DFT results

HSE03 gives nitrogen incorporated on the oxygen sublattice (next to 1 Al, 1 Cd and 2 In) in CdInAlO4 in Imma (on 1 of 16 sublattice sites) (remark: doubtful) a theoretical max. energy gap near EF of 0.974 eV.

Measurements on BN (F-43m) find a volume of 5.91 Å³/atom (diffraction). LDA predicts that boron nitride in P-6m2 has a cell volume per atom of 9 Å³/atom.

PBE gives MgCdHgTe3 in Imm2 a cell volume per atom of 35 Å³/atom.

r2SCAN gives monoclinic InGaO3 in C2/m (remark: doubtful: it includes the strain energy of another functional's geometry) an enthalpy of formation of -2.0 eV per atom.